First-principles data

Compound, Symmetry, Case, observed, Method, Remark, Result
CdInAlO4, Imma, -1.2% biaxial strain in the (001) plane, -, PBE, doubtful, hole effective mass (harmonic mean over directions) 2.124 mₑ
titanium dioxide, "Pnma, No. 62", -, "TiO2 (anatase, I41/amd): band gap 3.21 eV (indirect)", revTPSS, -, calculated VBM–CBM gap 3.06 eV
sinoite (disilicon dinitride oxide), -, -, "a = 8.891, b = 5.478, c = 4.83 Å (diffraction, on the paper's own axes), density 2.84 g/cm³ (sinoite, calculated density)", PBEsol, -, a-axis lattice constant 8.931 Å; unit-cell edge length b 5.521 Å; lattice parameter c 4.868 Å; ρ_calc 2.773 g/cm³; mean NN distance 1.671 Å; shortest Si–neighbor distance in the first coordination shell 1.633 Å
hafnium titanate, "P4̄m2, No. 115", -, "HfTiO4 (orthorhombic, Pbcn): optical gap 3.42 eV (nanostructure, nanocrystalline sputtered film, allowed indirect transition, optical transmission)", r2SCAN, -, calculated VBM–CBM gap 2.77 eV